Simulation summary

rev-vdW-DF2 predicts that P substituting for Te in Mo2S2SeTe [P3m1] (1 in 4) has a calculated widest DOS gap near the Fermi level EF of 0.294 eV and a calculated occupied-unoccupied gap of 0.000 eV.

DFT (PBE) gives a neutral Ga vacancy in chalcopyrite CuGaSe2 [I-42d] (32-atom cell) a calculated widest DOS gap near the Fermi level EF of 0.253 eV and a calculated occupied-unoccupied gap of 0.000 eV. When undoped CuGaSe2 (chalcopyrite, I-42d) is measured, the band gap is 1.68 eV.

PBE0 predicts that a P_C center (next to 1 Si) in HfSiC₂ [#156] (on 1 of 16 sublattice sites) (remark: doubtful) has a calculated widest DOS gap near the Fermi level EF of 1.034 eV.

DFT (PBEsol) predicts that a neutral C vacancy (next to 4 Ti) in TiSiC2 [P3m1] (under +2% of biaxial strain in the (0001) plane (on the ordered crystal's own axes), 32-atom cell) has a calculated widest DOS gap near the Fermi level EF of 0.698 eV and a calculated occupied-unoccupied gap of 0.000 eV.

DFT (PBE) gives W₃MoSe₈ [#25] a calculated widest DOS gap near the Fermi level EF of 0.816 eV and a calculated occupied-unoccupied gap of 0.816 eV.

HSE06 hybrid DFT predicts that a neutral Y vacancy in YGa2N3 [P3m1] (24-atom cell) has a calculated widest DOS gap near the Fermi level EF of 1.897 eV, a calculated occupied-unoccupied gap of 1.897 eV, a total magnetization of the cell of 1 Bohr magnetons and a maximum local spin moment of 0.210 Bohr magnetons.

DFT (PBE) predicts that a Mg_Ga center in Al₃Ga₂N₅ [#166] (16.7% Mg doping) has a calculated widest DOS gap near the Fermi level EF of 2.570 eV and a calculated occupied-unoccupied gap of 0.000 eV. Experiment gives Al0.6Ga0.4N (alloy, wurtzite, P63mc) a band gap of 4.72 eV (film, 295 K, optical transmission).

LAK gives Al₄P₃As [#115] (with +1.5% equibiaxial strain applied parallel to (001)) a calculated widest DOS gap near the Fermi level EF of 2.158 eV and a calculated occupied-unoccupied gap of 2.158 eV.

WC predicts that a Sn_P center in Na₄HgP₂ [#166] (on 1 of 8 sublattice sites) (remark: doubtful: the moment doesn't fit the electron count, so bands are partly filled on this k-mesh) has a calculated widest DOS gap near the Fermi level EF of 0.394 eV and a calculated occupied-unoccupied gap of 0.000 eV.

HSE06 hybrid DFT predicts that GeSi₂N₄ [#9] has a calculated widest DOS gap near the Fermi level EF of 5.015 eV and a calculated occupied-unoccupied gap of 5.015 eV.

optB86b-vdW predicts that a Sn_In center (site 3 of 5) in In₅Al₂P₆As [#44] (20% Sn doping) has a calculated widest DOS gap near the Fermi level EF of 0.209 eV and a calculated occupied-unoccupied gap of 0.000 eV.

HSE06@PBE predicts that CdZnSSe [#156] has a calculated widest DOS gap near the Fermi level EF of 2.305 eV and a calculated occupied-unoccupied gap of 2.305 eV. In experiments on Cd0.5Zn0.5S0.5Se0.5 (wurtzite, P63mc), the band gap is 2.43 eV (film, 300 K, optical transmission).

PBE0@PBE predicts that a neutral V_S center in SnS₂ [#227] (supercell size: 24 atoms) has a calculated widest DOS gap near the Fermi level EF of 1.782 eV and a calculated occupied-unoccupied gap of 1.782 eV. As measured, undoped SnS2 (hexagonal, P-3m1) has a band gap of 2.22 eV (300 K).

SCAN predicts that W substituting for Ta (site 1 of 2) in YLuTa2O8 [C2] (1 in 4) has a calculated widest DOS gap near the Fermi level EF of 2.894 eV and a calculated occupied-unoccupied gap of 0.648 eV.

r2SCAN meta-GGA predicts that a neutral V_H center (site 2 of 2) in KZnLaH₆ [#156] (supercell size: 54 atoms) has a calculated widest DOS gap near the Fermi level EF of 1.558 eV and a calculated occupied-unoccupied gap of 0.000 eV.

PBE0 gives a N_O center (site 1 of 4) in ScTaO₄ [#7] (12.5% N doping) (remark: doubtful) a calculated widest DOS gap near the Fermi level EF of 2.696 eV.

HSE06@PBE predicts that a neutral Se_Te center (site 1 of 3) in Ge₂SeTe [#8] (supercell size: 36 atoms) (remark: doubtful: the step to a band edge, which was taken from another method's bands, may not hold here) has a calculated widest DOS gap near the Fermi level EF of 0.736 eV and a calculated occupied-unoccupied gap of 0.736 eV.

DFT (PBE) predicts that a neutral V_N center (site 6 of 6) in GaAlB₄N₆ [#8] (supercell size: 36 atoms) has a calculated widest DOS gap near the Fermi level EF of 1.764 eV and a calculated occupied-unoccupied gap of 0.000 eV.

HSE03 gives a neutral Geᵢ center in Ge₃Si₃N₈ [#174] (supercell size: 28 atoms) a calculated widest DOS gap near the Fermi level EF of 3.192 eV and a calculated occupied-unoccupied gap of 0.764 eV.

HSE06@PBE predicts that a neutral O vacancy (next to 2 Sb) in NbSbO5 [Cc] (28-atom cell) has a calculated widest DOS gap near the Fermi level EF of 2.640 eV and a calculated occupied-unoccupied gap of 2.640 eV.

DFT (PBE) predicts that a neutral V_Cu center in Cu₂InAlO₄ [#166] (supercell size: 32 atoms) has a calculated widest DOS gap near the Fermi level EF of 1.078 eV and a calculated occupied-unoccupied gap of 0.000 eV.

DFT (PBE) predicts that Ta substituting for Nb in NbO2 [I41/a] (1 in 8) has a calculated widest DOS gap near the Fermi level EF of 1.521 eV and a calculated occupied-unoccupied gap of 0.059 eV. As measured, NbO2 (distorted rutile, body-centred tetragonal, I41/a) has a band gap of 0.88 eV (film, resistance versus temperature).

DFT (PBEsol) gives Ga4PAs2Sb [Pmm2] a calculated widest DOS gap near the Fermi level EF of 0.264 eV and a calculated occupied-unoccupied gap of 0.264 eV.

PBE+D3(BJ) predicts that β-Ge₃N₄ [#176] has a calculated widest DOS gap near the Fermi level EF of 1.770 eV and a calculated occupied-unoccupied gap of 1.770 eV.

r2SCAN meta-GGA gives GaAlAsSb [#25] a calculated widest DOS gap near the Fermi level EF of 0.446 eV and a calculated occupied-unoccupied gap of 0.446 eV.

HSE06@PBE gives LiC [#71] a calculated widest DOS gap near the Fermi level EF of 4.536 eV and a calculated occupied-unoccupied gap of 4.536 eV.

DFT (PBE) predicts that O substituting for N in zinc-blende GaN [F-43m] (1 in 16) has a calculated widest DOS gap near the Fermi level EF of 1.296 eV and a calculated occupied-unoccupied gap of 0.000 eV. In experiments on undoped GaN (zincblende, F-43m), the band gap is 3.3 eV (low temperature).

DFT (PBE) gives a Zn_Ga center (site 2 of 2) in defect chalcopyrite MnGa₂S₄ (10% Zn doping) a calculated widest DOS gap near the Fermi level EF of 0.943 eV and a calculated occupied-unoccupied gap of 0.000 eV. When undoped MnGa2S4 (I-4) is measured, the band gap is 3.47 eV (single crystal, in the basal plane, spectroscopic ellipsometry).

HSE06@PBE predicts that Cs₂HgS₂ [#14] has a calculated widest DOS gap near the Fermi level EF of 3.325 eV and a calculated occupied-unoccupied gap of 3.325 eV.

vdW-DF-cx predicts that TaRuSb [F-43m] has a calculated widest DOS gap near the Fermi level EF of 0.637 eV and a calculated occupied-unoccupied gap of 0.637 eV.

HSEsol gives a Cd_Al center in Ga₅AlP₆ [#156] (on 1 of 4 sublattice sites) a calculated widest DOS gap near the Fermi level EF of 1.833 eV and a calculated occupied-unoccupied gap of 0.000 eV.

PBEsol+D3(BJ) predicts that stannite-type Cu₂ZnSnS₄ (remark: doubtful) has a calculated widest DOS gap near the Fermi level EF of 0.318 eV.